Calculated properties

BaMgAg2In in I-4m2
functional: HISS
electronic density of states near the Fermi level (within about 0.2 eV): 0.453 states/eV per atom

BiInF₄ in C2/c, fixed LuInF₄ cell
functional: r2SCAN
remark: without LO-TO splitting
highest Γ-point phonon frequency: 481 cm-1

SrAgSi3 in I4mm, +2.4% biaxial strain in the (110) plane, other dimensions held
functional: r2SCAN-L
electronic density of states near the Fermi level (within about 0.2 eV): 0.249 states/eV per atom
E_strained − E_unstrained: 10.55 meV atom⁻¹
mean in-plane stress σ_∥ (positive = tensile): 3.428 GPa

BaCd₂S₃ in Immm
functional: N12
frequency of the lowest Γ-point optical mode (negative values denote imaginary frequencies): -134.5 cm-1

RbIO₃ (rubidium iodate) in R3m
functional: vdW-DF3-opt2
theoretical smallest direct gap: 2.388 eV
expt.: band gap 4.0 eV (powder)

HfCuRhIn in F-43m
functional: r2SCAN
remark: without LO-TO splitting
highest Γ-point phonon frequency: 170 cm-1

LaPdZn2Si in Imm2
functional: PET-OMat-S (machine-learned potential)
volume per atom: 19.2 Å^3/atom

rock-salt strontium oxide in Fm-3m, -0.8% (001) biaxial strain
functional: r2SCAN+D3(BJ)-ATM
static relative permittivity: 16.1
expt.: unstrained SrO (Fm-3m): static permittivity 13.3 (273 K, at 2 MHz)

NaAg3HfS4 in P-43m, +3.38% shear strain between [001] and [110]
functional: PBEsol
remark: without LO-TO splitting
highest Γ-point phonon frequency: 371 cm-1

Pb₆S₃Se₂Te in P3m1
functional: r2SCAN
theoretical smallest direct gap: 1.164 eV

Lu2C3N6 in R-3c
functional: r2SCAN
volume per atom: 15.2 Å^3/atom
expt.: volume 15.13 Å³/atom (293 K, diffraction)

TaCu in P-6m2
functional: HSE06
frequency of the lowest Γ-point optical mode (negative values denote imaginary frequencies): 105.1 cm-1

CaAgSbO₄ in I-4
functional: MACE-MPA-0 (machine-learned potential)
remark: doubtful: it relaxed to a cell whose proportions differ from the given one's by over 8%
volume per atom: 20.8 Å^3/atom

NaBeAs in P6₃/mmc
functional: r2SCAN
volume per atom: 18.7 Å^3/atom
expt.: volume 18.85 Å³/atom (diffraction)

SnIn₂Te₄ in R-3m
functional: rVV10
electronic density of states near the Fermi level (within about 0.2 eV): 0.360 states/eV per atom

RuRhAu₂ in I-4m2
functional: r2SCAN
a: 3.951 angstrom
cell length c: 7.907 angstrom
ρ_calc: 16.09 g/cm^3
nearest-neighbor distance averaged over all atoms: 2.794 angstrom

GaAl₄P₅ in I-4
functional: PBEsol
elastic stiffness c13: 65.26 GPa
elastic stiffness c33: 129.2 GPa
elastic stiffness c44: 60.69 GPa
Poisson's ratio ν_H in the Hill approximation: 0.271
empirically estimated Vickers hardness: 7.084 GPa
polycrystalline longitudinal sound velocity: 7.422 km s⁻¹

CsBiSTe in R3m
functional: HSE06
remark: doubtful
hole effective mass (harmonic mean over directions): 0.658 mₑ

Sc2InAlN4 in P2/m, +3.6% uniaxial strain along [100], other dimensions held
functional: evGW0@PBEsol
theoretical VBM–CBM gap: 2.74 eV

LaFBr2 in P63/mmc, +0.75% uniaxial strain along [11-20]
functional: PBEsol+D3(BJ)
remark: doubtful: it relaxed to a cell whose proportions differ from the given one's by over 8%
theoretical smallest direct gap: 3.376 eV

ScMo₂Si₂ in P4/mbm
functional: PET-MAD-S 1.6 (machine-learned potential)
frequency of the lowest Γ-point optical mode (negative values denote imaginary frequencies): 124.9 cm-1

Bi₂LuO₄F in C2/m
functional: BEEF-vdW
volume per atom: 15.1 Å^3/atom

α-hafnium nitride bromide
functional: r2SCAN+D3(BJ)
a: 3.559 angstrom
lattice parameter b: 4.100 angstrom
cell length c: 8.673 angstrom
ρ_calc: 7.148 g/cm^3
nearest-neighbor distance averaged over all atoms: 2.327 angstrom
Br–neighbour distance averaged over the 2 closest atoms: 2.730 angstrom
expt.: a = 3.561, b = 4.117, c = 8.644 Å (diffraction, on the paper's own axes)

KBaSb in F-43m
functional: r2SCAN
static relative permittivity: 9.0

In₄NAs₃ in P3m1, pressurized to 4.5 GPa
functional: PBEsol
volume per atom: 23.3 Å^3/atom

LaYAl₂In₂ in P-3m1, fixed LaYZn₂In₂ cell
functional: WC
electronic density of states near the Fermi level (within about 0.2 eV): 0.501 states/eV per atom

LaAg₃Al₂ in Cmmm
functional: optB88-vdW
volume per atom: 20.6 Å^3/atom
expt.: LaAg3Al2 (P6/mmm): volume 20.21 Å³/atom (diffraction)

stannite copper cadmium germanium selenide, -1.2% (001) biaxial strain
functional: LDA
volume per atom: 21.9 Å^3/atom

TaZrCN in P6₃mc, fixed TaNbCN cell
functional: WC
electronic density of states near the Fermi level (within about 0.2 eV): 0.245 states/eV per atom

PbCl₂ (lead chloride) in P2₁/m
functional: AM05
frequency of the lowest Γ-point optical mode (negative values denote imaginary frequencies): 38.73 cm-1

Mg₂CdZnS₄ in R3m
functional: PBEsol
elastic stiffness c13: 42.57 GPa
elastic stiffness c33: 106.1 GPa
elastic stiffness c44: 16.40 GPa
Poisson's ratio ν_H in the Hill approximation: 0.355
polycrystalline longitudinal sound velocity: 5.181 km s⁻¹
speed of sound (shear waves, polycrystal): 2.457 km s⁻¹

Al₅P₃As₂ in R3m, +1.2% (0001) biaxial strain
functional: SCAN0
theoretical VBM–CBM gap: 2.97 eV